Simulation summary

Calculations on SiSn [Imm2] with DFT (PBEsol) yield a bulk elastic modulus of 57 GPa.
Measurements on unstrained Na3OCl (Pm-3m) find a volume of 18.18 Å³/atom (diffraction). With optB86b-vdW, we obtain for Na3OCl [Pm-3m] (+1% biaxial strain in the (001) plane) a V/N of 18 Å3/atom.
Calculations on AuCu3-type YPt3 (+1% biaxial strain in the (001) plane) with DFT (PBEsol) yield a minimum optical phonon frequency ω_min at the Γ point (imaginary modes negative) of 116.4 cm⁻¹, a basal-plane ρ_e-ph at 300 K of 14.99 μΩ-cm, a phonon contribution to the c-axis resistivity at 300 K of 14.79 μΩ-cm, an electron-phonon coupling constant λ of 0.290 and a mean free path l_e of conduction electrons at 300 K of 10.18 nm.
With PBE+D3(BJ), we obtain for CsAu [Pm-3m] (-3.6% uniaxial strain along [001], other dimensions held) a computed min. direct gap of 1.355 eV.